DFT results

PBE run on Ga₂AlPAs₂ in #156, -1.2% uniaxial strain along [0001] finished: calculated E_gap = 0.82 eV
PBE run on ordered Hf₀.₄Ti₀.₆N in #166, +2.4% uniaxial strain along [0001] finished: calculated E_gap = 0.00 eV
r²SCAN run on HfNbNO₃ in #4, -1% biaxial strain in the (001) plane finished: calculated E_gap = 2.91 eV
PBE run on zinc-blende AlAs in F-43m, -3% biaxial strain in the (001) plane finished: calculated E_gap = 1.25 eV; vs lab value: unstrained AlAs (F-43m): band gap 2.2 eV (298 K)
PBEsol0 run on ordered Hf₀.₇₅Zr₀.₂₅O₂ in #121 finished: calculated E_gap = 6.84 eV
WC run on Na2HgO2 in I4/mmm, +2.4% biaxial strain in the (001) plane, other dimensions held finished: calculated E_gap = 1.64 eV
r²SCAN run on K₃NaTe₂O₈ in #164 finished: calculated E_gap = 3.30 eV
PBEsol run on RuPdGe in #129, +3% biaxial strain in the (001) plane finished: calculated E_gap = 0.00 eV
PBEsol run on Mg5Zn3O8 in R3m finished: calculated E_gap = 2.37 eV
HSE06@PBE run on strontium germanate in #155, at 10 GPa finished: calculated E_gap = 3.23 eV; vs lab value: SrGeO3 (cubic perovskite, Pm-3m) at ambient pressure: band gap 2.7 eV
HSEsol run on ordered W₀.₅Mo₀.₅O₃, free-standing 2D crystal finished: calculated E_gap = 2.30 eV
PBE run on MgGaAlO₄ in #74, -2% biaxial strain in the (001) plane finished: calculated E_gap = 3.93 eV
HSE06@PBE run on RbCl in Pm-3m finished: calculated E_gap = 6.44 eV; vs lab value: RbCl (NaCl type, Fm-3m): band gap 8.2 eV
r²SCAN run on lead metaantimonate in #162, at 6 GPa finished: calculated E_gap = 2.41 eV; vs lab value: PbSb2O6 (P-31m) at ambient pressure: band gap 3.54 eV (powder, UV-vis diffuse reflectance)
PBE run on CaCu5 in F-43m, on the lattice of CaAu5 finished: calculated E_gap = 0.00 eV
HSEsol run on chromium(III) chloride, free-standing 2D crystal, on the lattice of CrBr3 finished: calculated E_gap = 3.74 eV